First-principles data

Compound; Case; Functional; Volume [Å³ per atom]; experimental value
fluorite-type PtGa2; (001) in-plane biaxial strain of +0.8%; SevenNet-0 (machine-learned potential); 18.0; unstrained PtGa2 (Fm-3m): volume 17.21 Å³/atom (diffraction)